Calculated properties

* ScSb (space group P63/mmc): r2SCAN volume 31.4 Å³ per atom [measured: ScSb (Fm-3m): volume 25.05 Å³/atom (diffraction)]
* K4IBrCl2F4 (space group Amm2), -4.5% biaxial strain parallel to (001): PBEsol volume 23.2 Å³ per atom
* Nb3VC2N2 (space group Pmm2): r2SCAN volume 10.6 Å³ per atom
* LuCuO2 (space group R-3m): LDA volume 14.0 Å³ per atom
* RhAsSe (space group P213): r2SCAN volume 17.7 Å³ per atom
* C54 TiSi2 (space group Fddd): HSE06 volume 13.9 Å³ per atom [measured: volume 14.14 Å³/atom (diffraction)]
* Pd2In3 (space group P-3m1), uniaxial strain ∥ [11-20]: +2%: HISS volume 20.0 Å³ per atom
* LiVCoAl (space group F-43m), +1.2% biaxial strain in the (001) plane: PBEsol volume 11.8 Å³ per atom
* LiAuGe2 (space group P-6m2): PET-MAD-S 1.6 (machine-learned potential) volume 30.1 Å³ per atom
* ZrRhP (space group F-43m): BLYP volume 18.9 Å³ per atom
* Hf3Se4Te2 (space group P3m1): rVV10 volume 27.6 Å³ per atom
* BaY2O4 (space group Cmcm): HSEsol volume 15.3 Å³ per atom
* VSSe (space group P3m1): HSE06+D3(BJ) volume 17.5 Å³ per atom
* Li2CuRh3S6 (space group R-3): PBEsol volume 14.9 Å³ per atom
* beta-cristobalite-type GeO2 (space group I-42d): PBEsol volume 16.1 Å³ per atom [measured: GeO2 (P42/mnm): volume 9.23 Å³/atom (diffraction)]
* NiSi2 (space group Fm-3m), +0.75% biaxial strain parallel to (110): HSE06 volume 13.1 Å³ per atom [measured: unstrained NiSi2 (Fm-3m): volume 13.17 Å³/atom (diffraction)]
* NaRbO2 (space group Imm2): HSE06 volume 19.6 Å³ per atom
* In4NP2As (space group R3m), at a pressure of 6 GPa: PBEsol volume 21.8 Å³ per atom
* Ag2CdSiSe3Te (space group Cm), -1.5% biaxial strain in the (100) plane: PBEsol volume 25.8 Å³ per atom
* MgScCuTe3 (space group P21/m): PET-OMat-S (machine-learned potential) volume 25.7 Å³ per atom
* Pb6CdSe7 (space group I4/mmm): mBEEF volume 28.9 Å³ per atom
* Y2In2GaN5 (space group R-3m): r2SCAN+SOC volume 12.7 Å³ per atom
* Na2TeBr4I2 (space group I4/m): MACE-MPA-0 (machine-learned potential) volume 40.7 Å³ per atom
* Sr4NiPtCu2P4 (space group Imm2): MACE-MPA-0 (machine-learned potential) volume 21.1 Å³ per atom
* alpha-Bi2O3 (space group P21/c): PET-OMat-S (machine-learned potential) volume 17.1 Å³ per atom [measured: volume 16.51 Å³/atom (diffraction)]
* Sn6Si3Ge (space group R3m), uniaxial strain ∥ [11-20]: +1%: r2SCANh volume 28.9 Å³ per atom
* W2GaC (space group R3m): r2SCAN volume 13.1 Å³ per atom
* Pb3CGe2 (space group I-4m2): r2SCAN-L volume 27.7 Å³ per atom
* Ca4Pt (space group P2/m): GAM volume 36.9 Å³ per atom
* Ir6Zn3ZrAl2 (space group Immm): HISS volume 14.0 Å³ per atom
* YAlF6 (space group Fm-3m): PET-OMat-S (machine-learned potential) volume 16.1 Å³ per atom
* MgBe2P2 (space group P-3m1): vdW-DF2 volume 14.8 Å³ per atom